GGA-PBEsol predicts that tetragonal PbVO₃ has a lattice constant a of 3.751 Å, a lattice constant c of 4.741 Å, a density of 7.621 g/cm³ and a mean distance to the nearest neighbour of 1.929 Å. As measured, it has a = 3.804, c = 4.677 Å (300 K, diffraction).
GGA-PBEsol gives HfTiN2 (C2/m) a lattice constant a of 10.22 Å, a lattice constant b of 3.089 Å, a lattice constant c of 5.365 Å, a density of 10.13 g/cm³, a mean distance to the nearest neighbour of 2.140 Å and a β of the conventional cell of 99.92 °.
r2SCAN meta-GGA gives CoAu2CuSn4 (P2/m) a lattice constant a of 5.303 Å, a lattice constant b of 4.169 Å, a lattice constant c of 7.198 Å, a density of 10.34 g/cm³, a mean distance to the nearest neighbour of 2.628 Å and a β of the conventional cell of 90.34 °.
DFT-LDA gives cubic Mn1 Ni1 S2 (Fd-3m) a lattice constant a of 9.429 Å, a density of 5.633 g/cm³ and a mean distance to the nearest neighbour of 2.344 Å.
GGA-PBEsol predicts that rhombohedral LaGaO3 (R-3c) (-1.5% biaxial strain in the (0001) plane) has a lattice constant a of 5.443 Å, a lattice constant c of 13.42 Å, a density of 7.427 g/cm³, a mean distance to the nearest neighbour of 2.043 Å, a shortest distance from Ga to its first shell of neighbours of 1.958 Å and a longest distance from Ga to its first shell of neighbours of 1.958 Å. When unstrained LaGaO3 (high-temperature, LaAlO3 type, R-3c) is measured, a = 5.579, c = 13.54 Å (high-temperature phase, hexagonal axes). When unstrained LaGaO3 (perovskite, Pnma) is measured, the density is 7.208 g/cm³ (from unit-cell volume).
GGA-PBE predicts that orthorhombic Al2 Co1 La1 (Cmmm) (+3% biaxial strain in the (001) plane) has a lattice constant a of 4.397 Å, a lattice constant b of 18.58 Å, a lattice constant c of 4.028 Å, a density of 5.083 g/cm³, a mean distance to the nearest neighbour of 2.668 Å and a shortest distance from Al to its first shell of neighbours of 2.416 Å.
GGA-PBEsol gives trigonal Ba2 S6 Ti1 Zr1 (P-3m1) a lattice constant a of 6.709 Å, a lattice constant c of 5.968 Å, a density of 4.327 g/cm³ and a mean distance to the nearest neighbour of 2.625 Å.
rev-vdW-DF2 gives trigonal Mo1 S2 Te2 W1 (P3m1) a lattice constant a of 3.348 Å, a lattice constant c of 13.28 Å, a density of 7.718 g/cm³, a mean distance to the nearest neighbour of 2.532 Å, a shortest distance from Mo to its first shell of neighbours of 2.434 Å and a longest distance from Mo to its first shell of neighbours of 2.718 Å.
GGA-PBEsol predicts that orthorhombic Al1 In1 N2 (Pmc2₁) has a lattice constant a of 3.295 Å, a lattice constant b of 5.759 Å, a lattice constant c of 5.376 Å, a density of 5.528 g/cm³ and a mean distance to the nearest neighbour of 1.958 Å.
GGA-PBEsol predicts that 3R-CuAlO₂ has a lattice constant a of 2.851 Å, a lattice constant c of 16.93 Å, a density of 5.124 g/cm³, a mean distance to the nearest neighbour of 1.869 Å, a shortest distance from Al to its first shell of neighbours of 1.908 Å and a longest distance from Al to its first shell of neighbours of 1.908 Å. In experiments on it, a = 2.852, c = 16.83 Å (delafossite, powder X-ray diffraction) and the density is 5.06 g/cm³ (delafossite).
GGA-PBE predicts that PbAl2HfO6 (P4/mmm) (at 6 GPa) has a lattice constant a of 3.685 Å, a lattice constant c of 7.432 Å, a density of 8.813 g/cm³, a mean distance to the nearest neighbour of 1.981 Å and a mean distance from the Pb site to its 12 nearest neighbours of 2.747 Å.
GGA-PBE predicts that monoclinic Cd1 Mg3 O8 Zn4 (Pm) has a lattice constant a of 5.773 Å, a lattice constant b of 3.334 Å, a lattice constant c of 10.67 Å, a density of 4.648 g/cm³, a mean distance to the nearest neighbour of 2.003 Å and a β of the conventional cell of 90.03 °.